compound	space group	case	lab value	method	remark	atomic volume [A^3/atom]
PtIn4	Im-3m	-	-	HSEsol	-	24.3
monoclinic C₂N₂O₆S₂	C2/c	at 1.5 GPa	-	rVV10	-	12.0
tetragonal Cr-Au compound Cr₅Au₃	P4/mmm	-	-	r2SCAN	doubtful: it relaxed to a cell whose proportions differ from the given one's by over 8%	15.9
tetragonal Cr-Al compound CrAl	P4/nmm	-	-	MACE-MPA-0 (machine-learned potential)	-	13.2
monoclinic SnSi₆C₃Ge₄	Cm	+0.75% uniaxial strain along [100]	-	PBEsol	-	16.1
rhombohedral AgF₂H	R3̄m	+2% biaxial strain in the (0001) plane	-	rSCAN	-	13.9
B-type scandium oxide	C2/m	-	Sc2O3 (Ia-3): volume = 11.92 Å³/atom (diffraction)	HSE12s	-	10.9
In5PAs4	I-4	at 3 GPa	-	BEEF-vdW	-	27.9
orthorhombic Cu₄CaSbAs	Cmmm	-	-	PBEsol	-	16.4
Ti4AgAl5	P4/mmm	+1.6% uniaxial strain along [001]	-	r2SCAN	-	16.2
rock-salt hafnium nitride	-	+2.4% uniaxial strain along [111]	unstrained HfN (Fm-3m): volume = 11.53 Å³/atom (diffraction)	r2SCAN	-	11.7
In3HfRh8	P3m1	-	-	r2SCAN	-	16.3
trigonal ZnCd₃SSe₃	P3m1	+1.5% uniaxial strain along [1-100]	-	HSE06	-	26.8
Cd3ZnSTe3	R3m	-	-	PBEsol	-	30.1
Ba2TlNbO6	R-3	-	-	r2SCAN	-	15.0
monoclinic ordered Mg₀.₅Cd₀.₅Te	Cm	-	-	PBEsol	-	33.8